Calculated properties

PET-OMAD-S (machine-learned potential) run on Zr3W3Zn4 (Amm2) (remark: without LO-TO splitting) finished: highest optical phonon frequency at Γ = 320 1/cm
PBE+D4 run on InGaAs2 (P3m1), on the lattice of InGaSb2 (remark: doubtful) finished: Hill-averaged shear modulus G_H = 22.72 GPa, Hill-averaged Young's modulus = 47.48 GPa, C11 = 48.69 GPa, C12 = 5.08 GPa, C13 = -2.15 GPa, C33 = 57.55 GPa
DFT-PBEsol run on O6 Sn1 Sr2 Ti1 (P4/mmm), with the lattice vectors of Sr2PbSnO6 finished: calculated energy band gap = 1.25 eV
CHGNet 0.3.0 (machine-learned potential) run on Ag (C2/m), -2.4% biaxial strain in the (001) plane finished: strain energy = 3.418 meV per atom, mean in-plane stress σ_∥ (positive = tensile) = -1.466 GPa
GLLB-SC run on Mo2 Se3 Te1 (Pmm2), -2.25% equibiaxial strain in (010), other strain components zero finished: calculated smallest direct gap = 0.937 eV; vs measured: Mo2 Se3 Te1 (alloy, P63/mmc): optical gap 1.42 eV (1 layer, photoluminescence peak)
DFT-PBEsol run on tetragonal BaTiO3, biaxial ε_∥ = +0.5%, (100) plane finished: volume = 12.7 Å³ per atom; vs measured: unstrained BaTiO3 (P4mm): volume 12.86 Å³/atom (diffraction)
PBE0 run on rocksalt LiCl (Fm-3m), at 3 gigapascals finished: calculated smallest direct gap = 9.027 eV; vs measured: LiCl (NaCl structure, Fm-3m) at ambient pressure: band gap 9.4 eV
DFT-PBE run on Mo1 Re1 S4, two-dimensional structure (remark: without LO-TO splitting) finished: highest optical phonon frequency at Γ = 407 1/cm